DFT results

| Crystal | Symmetry | System | Method | Remark | Result | expt. |
|---|---|---|---|---|---|---|
| Ge3 S1 Se3 Sn1 | Pm, monoclinic | bismuth-for-germanium substitution (next to 1 S and 2 Se), 1 out of 12 | LDA | doubtful: it includes the strain energy of another functional's geometry | substitutional energy 0.57 eV | - |
| MgGeN2 | P3m1 | - | PBEsol | - | shear modulus (VRH average) 70.86 GPa; polycrystalline Young's modulus (Hill) 181.9 GPa; elastic stiffness c11 253.9 GPa; elastic stiffness c12 100.1 GPa; elastic stiffness c13 69.94 GPa; elastic stiffness c33 275.0 GPa | - |
| Mo1 Pt2 | Immm, orthorhombic | (001) face, 16.7-Å-thick slab | PBE | - | DOS near E_F (about ±0.2 eV) 0.819 states/eV per atom | - |
| Ge2 Si1 Sn1 | P63mc, hexagonal | niobium-for-tin substitution, +0.8% biaxial strain in the (0001) plane (indexed on the ordered cell), 25% Nb doping | PBEsol | - | DOS near E_F (about ±0.4 eV) 0.276 states/eV per atom | - |
| 2H epsilon-GaSe | - | cadmium-for-gallium substitution (site 1 of 2), 1 out of 16 | LDA | - | calculated largest energy gap near the Fermi level 0.368 eV; calculated E_gap (HOMO-LUMO) 0.000 eV | undoped GaSe (P-6m2): band gap = 2.03 eV (300 K, quoted from Bube 1960) |
| Al8 Cu1 Ni1 Zn2 | P422, tetragonal | - | PBEsol | - | theoretical density 4.352 g/cc; average nearest-neighbor distance 2.503 Å; lattice constant a 6.084 Å; cell parameter along the c axis 4.833 Å; average distance from Ni to its 10 nearest neighbors 2.521 Å; average distance from Cu to its 10 nearest neighbors 2.600 Å | - |
| Si4 Ti1 W1 | P-1, triclinic | - | PBE | - | calculated VBM–CBM gap 0.00 eV | - |
| Cd2 Mg1 S2 Se1 | P3m1, trigonal | (11-20) face, 6.3-Å-thick slab | PBE | - | average nearest-neighbor distance 2.483 Å; separation of the film's two opposite outermost atomic planes 4.530 Å; minimum atomic pair distance r_min 2.385 Å | - |
| 4H-SnS2 | P63mc | - | PBE+D3(BJ) | - | cell volume per atom 22.6 A^3/atom | - |
| C1 N1 Ti2 | P4/mmm, tetragonal | (110) face, 8.5-Å-thick slab | PBEsol | - | E_vac − E_F 3.56 eV | - |
| La1 Nb1 O8 Si2 | I-4m2, tetragonal | neutral vacancy on the silicon sublattice (site 1 of 2), cell size N_atoms = 36 | PBEsol | - | calculated largest energy gap near the Fermi level 2.030 eV; calculated E_gap (HOMO-LUMO) 0.288 eV | - |
| D023 ZrAl3 | - | (100) face, 6.0-Å-thick slab | PBEsol | - | DOS near E_F (about ±0.2 eV) 0.673 states/eV per atom | - |
| Cl1 Cu1 Te2 | P21/c, monoclinic | freestanding sheet, 3L | rev-vdW-DF2 | - | calculated VBM–CBM gap 0.59 eV | bulk Cl1 Cu1 Te2 (P21/c): optical gap = 1.2 eV (single crystal, 298 K, spectral reflectance) |
| Cl2 I1 Na3 | P-3m1, trigonal | neutral vacancy on the chlorine sublattice, cell size N_atoms = 24 | PBE | - | net spin magnetisation per cell 0.901 μB; largest local magnetic moment (spin contribution) 0.010 μB | - |
| YAlO3 | R32 | neutral Y vacancy, 40-atom cell | r2SCAN | - | calculated largest energy gap near the Fermi level 4.056 eV; calculated E_gap (HOMO-LUMO) 0.584 eV | - |
| Ge7 Si7 Sn2 | C2, monoclinic | neutral tin on the silicon site (next to 1 Ge and 3 Si), pure-element reservoirs, 32-atom supercell | PET-OMat-S (machine-learned potential) | - | defect formation enthalpy ΔH_f 0.30 eV | - |